Computed values

With DFT-PBE, we obtain for ordered Sr$_{0.5}$Ca$_{0.5}$CoO$_2$ (#139) (biaxial ε$_∥$ = +0.75%, (110) plane) a strain along the (110) plane normal of -0.551 %.
With LAK, we obtain for Al$_{10}$WNb (#149) (biaxial ε$_∥$ = +2%, (0001) plane) (remark: doubtful) an average DOS within approximately ±0.4 eV of the Fermi level of 0.268 states/eV per atom.
Calculations on ordered Sn$_{0.5}$Ge$_{0.5}$N (#46) with HSE06@PBE yield a calculated band gap of 1.20 eV.
With PW91, we obtain for zinc oxide (ZnO) a volume of 12.2 Å3/atom. In the lab, it shows a volume of 11.90 Å³/atom (293 K, diffraction).
Calculations on Al5PAs2Sb2 (Cm) (-2.4% uniaxial strain along [001]) with DFT (r2SCAN) yield a harmonic average of the effective mass of holes over crystal directions of 0.344 m₀.
Calculations on AlInCdO$_4$ (#74) (biaxial ε$_∥$ = -2.4%, (001) plane) with DFT-PBE yield a lattice parameter a of 5.949 angstrom, a b-axis lattice constant of 6.279 angstrom, a lattice parameter c of 9.234 angstrom, a theoretical density of 6.128 g/cm3, an average nearest-neighbor distance of 2.022 angstrom and a min. O–1NN distance of 1.958 angstrom.
Calculations on hcp copper (#194) with MACE-MPA-0 (machine-learned potential) yield a compression modulus of 130 GPa. When Cu (Fm-3m) is measured, the bulk modulus is 137.8 GPa.
With PW91, we obtain for NiPd$_2$PtSi$_4$ (#6) an average DOS within approximately ±0.2 eV of the Fermi level of 0.280 states/eV per atom.
Calculations on Sn$_3$TiS$_3$Se$_5$ (#156) with MACE-MPA-0+D3(BJ) (machine-learned potential) yield a volume of 23.4 Å3/atom.
With HSEsol, we obtain for AlYScN$_3$ (#156) a calculated band gap of 1.25 eV.
With WC, we obtain for RuZrSr$_2$O$_6$ (#87) a magnetic moment per atom of 0.20 μB/atom.
With hybrid DFT (HSE06), we obtain for ordered ScIn$_{0.5}$Ga$_{0.5}$S$_3$ (#187) a calculated band gap of 1.12 eV.
Calculations on rocksalt vanadium nitride with SevenNet-l3i5 (machine-learned potential) (remark: without LO-TO splitting) yield a maximum zone-center phonon frequency (no LO-TO splitting) of 111 cm-1.
With MEAM (force field), we obtain for L12 Pt$_3$Cu (#221) (+3.6% shear deformation between [110] and [001]) a strain energy E$_s$ of 4.139 meV atom⁻¹ and a shear stress σ$_s$ of 2.564 GPa.
With DFT-PBEsol, we obtain for titanium monoselenide (TiSe) (#194) a theoretical density of 6.374 g/cm3, an average nearest-neighbor distance of 2.572 angstrom, a lattice parameter a of 3.360 angstrom, a lattice parameter c of 6.758 angstrom and a Ti-site bond length averaged over the 6 nearest neighbours of 2.573 angstrom. When it is measured, a = 3.572, c = 6.205 Å (NiAs type).
With PET-OMAD-S (machine-learned potential), we obtain for MoW$_2$S$_9$ (#65) a compression modulus of 74 GPa.